GGA-PBEsol gives Ga1 Ge1 P1 (space group P3m1) (+1.5% shear strain between [0001] and [11-20]) (remark: without LO-TO splitting) a maximum zone-center phonon frequency (no LO-TO splitting) of 369 cm⁻¹.
r²SCAN gives Ag2 Co1 Pd3 (space group P4/mmm) a length of lattice vector a of 2.811 Å, a lattice parameter c of 11.50 Å, a calculated density of 10.85 g/cc, a mean nearest-neighbour (NN) spacing of 2.702 Å and an average distance from Co to its 12 nearest neighbors of 2.666 Å.
r²SCAN gives BeZnTe2 (space group P-4m2) a mixing enthalpy with respect to F-43m ZnTe and F-43m BeTe of 19.23 meV/atom.
r²SCAN predicts that Ni2 Sc3 Zn1 (space group P4/mmm) (-2.4% biaxial strain in the (100) plane) (remark: without LO-TO splitting) has a maximum zone-center phonon frequency (no LO-TO splitting) of 287 cm⁻¹.
GGA-PBEsol predicts that As2 Mg1 O6 (space group P-31m) has an average electron effective mass of 0.36 m_0.
GGA-PBEsol gives C1 Si1 (space group Imm2) (+2.25% biaxial strain in the (010) plane, other dimensions held) a mean nearest-neighbour (NN) spacing of 1.772 Å, a distance from silicon to the closest atom in its first coordination shell of 1.937 Å and a longest center-to-vertex distance in the Si coordination polyhedron of 1.964 Å.
TM gives VGe (space group P213) a formation energy of -0.42 eV per atom.
vdW-DF3-opt1 gives Au1 Ba1 Sr1 Zn1 (space group R3m) an atomic volume of 35.0 Å^3/atom.
HSE gives Ca2 N4 Se1 Sr6 (space group R3m) a softest optical mode frequency at q = 0 (negative if unstable) of 62.65 cm⁻¹.
r²SCAN predicts that Nb2 Sc1 Zn1 (space group P4/mmm) has a calculated density of 6.852 g/cc, a mean nearest-neighbour (NN) spacing of 2.808 Å, a length of lattice vector a of 3.970 Å, a lattice parameter c of 4.553 Å and an average nearest-neighbor distance at the 12-coordinate Zn site of 2.949 Å.
r²SCAN gives Mo1 Ni1 Ru2 (space group P-6m2) (at 6 GPa) an electrical resistivity at 300 K of 25.9 μΩ-cm.
GGA-PBEsol gives Sc2TiSiC (space group P4/mmm) a formation energy of -0.69 eV per atom.
HSE predicts that Al5 As1 P2 Sb2 (space group R3m) (-3% biaxial strain in the (0001) plane, other dimensions held) has a theoretical minimum direct band gap of 1.313 eV, an elastic strain energy of 25.27 meV/atom and a mean biaxial stress (tension positive) of -5.869 GPa.
PET-OMat-S+D3(BJ) (machine-learned potential) predicts that S2 Zr1 (space group P63mc) (+2% uniaxial strain along [11-20]) (remark: without LO-TO splitting) has a maximum zone-center phonon frequency (no LO-TO splitting) of 343 cm⁻¹. Experimentally, unstrained S2 Zr1 (1T trigonal, P-3m1) has a highest zone-centre phonon of 334 cm⁻¹ (300 K, micro-Raman spectroscopy).
PET-MAD-S 1.6 (machine-learned potential) gives Cd1 Ga1 In1 Se2 Te2 (space group C2) (at 2 GPa) an atomic volume of 29.6 Å^3/atom.
HSE gives Li1 O1 (space group P-62m) a theoretical minimum direct band gap of 5.110 eV. When Li1 O1 (P63/mmc) is measured, the optical gap is 3.0 eV (powder, 295 K, UV/Vis diffuse reflectance).